First-principles data

Fe₂AlB₂ (Pbam, no. 55) by DFT (r2SCAN) => highest magnetic moment on any atom 1.59 μ_B, saturation magnetic polarisation Js 0.78 T, magnitude of the spin polarisation of the Fermi-level density of states 84 %, energy of the lowest non-ferromagnetic order relative to the ferromagnetic state 14 meV per magnetic atom; vs measured: Fe2AlB2 (Cmmm): ordered moment 1.3 μB (for Fe, 8 K, neutron powder diffraction); FeAl0.5B (alloy, Cmmm): saturation moment per atom 0.476 μB (2 K, SQUID saturation magnetization)
TaMn₂ (Fd-3m, no. 227) by DFT (r2SCAN) => highest magnetic moment on any atom 2.27 μ_B, saturation magnetic polarisation Js 0.00 T, magnitude of the spin polarisation of the Fermi-level density of states 0.00 %, energy of the lowest non-ferromagnetic order relative to the ferromagnetic state -26 meV per magnetic atom
Cr₂RhO₆ (P4₂/mnm, no. 136) by DFT (r2SCAN) => highest magnetic moment on any atom 1.79 μ_B, saturation magnetic polarisation Js 0.40 T, magnitude of the spin polarisation of the Fermi-level density of states 100 %, energy of the lowest non-ferromagnetic order relative to the ferromagnetic state 90 meV per magnetic atom
EuMg₃(BF₄)₈ (P1, no. 1) by r2SCAN+rVV10 (remark: the magnetic order is undecided) => highest magnetic moment on any atom 6.73 μ_B, saturation magnetic polarisation Js 0.16 T, energy of the lowest non-ferromagnetic order relative to the ferromagnetic state 0.0 meV per magnetic atom
Zr₄V₄Ge₃Si (Cmcm, no. 63) by DFT (r2SCAN) => highest magnetic moment on any atom 1.15 μ_B, saturation magnetic polarisation Js 0.00 T, magnitude of the spin polarisation of the Fermi-level density of states 0.00 %, energy of the lowest non-ferromagnetic order relative to the ferromagnetic state -36 meV per magnetic atom
NiMn₃Mo₂N₆ (R-3m, no. 166) by DFT (r2SCAN) => highest magnetic moment on any atom 3.55 μ_B, saturation magnetic polarisation Js 0.00 T, magnitude of the spin polarisation of the Fermi-level density of states 0.00 %, energy of the lowest non-ferromagnetic order relative to the ferromagnetic state -159 meV per magnetic atom
Ni₂Pd₁₃ (P-1, no. 2) by DFT (r2SCAN) => highest magnetic moment on any atom 1.26 μ_B, saturation magnetic polarisation Js 0.36 T, magnitude of the spin polarisation of the Fermi-level density of states 72 %, energy of the lowest non-ferromagnetic order relative to the ferromagnetic state 68 meV per magnetic atom
Mn₃Co₇Si₂ (Immm, no. 71) by DFT (r2SCAN) => highest magnetic moment on any atom 3.20 μ_B, saturation magnetic polarisation Js 1.72 T, magnitude of the spin polarisation of the Fermi-level density of states 67 %, energy of the lowest non-ferromagnetic order relative to the ferromagnetic state 79 meV per magnetic atom
Fe₇O₉F₃ (R3, no. 146) by r2SCAN+U => highest magnetic moment on any atom 4.00 μ_B, saturation magnetic polarisation Js 0.29 T, energy of the lowest non-ferromagnetic order relative to the ferromagnetic state -231 meV per magnetic atom
MnCoPdSn (F-43m) by DFT (r2SCAN) => highest magnetic moment on any atom 3.98 μ_B, saturation magnetic polarisation Js 1.13 T, magnitude of the spin polarisation of the Fermi-level density of states 28 %, energy of the lowest non-ferromagnetic order relative to the ferromagnetic state 106 meV per magnetic atom
La₂NiGeO₆ (R-3, no. 148) by r2SCAN+U => highest magnetic moment on any atom 1.69 μ_B, saturation magnetic polarisation Js 0.00 T, energy of the lowest non-ferromagnetic order relative to the ferromagnetic state -9 meV per magnetic atom
W2Mn2SiB4 (Immm) by DFT (r2SCAN) => highest magnetic moment on any atom 2.28 μ_B, saturation magnetic polarisation Js 0.58 T, magnitude of the spin polarisation of the Fermi-level density of states 5 %, energy of the lowest non-ferromagnetic order relative to the ferromagnetic state 6 meV per magnetic atom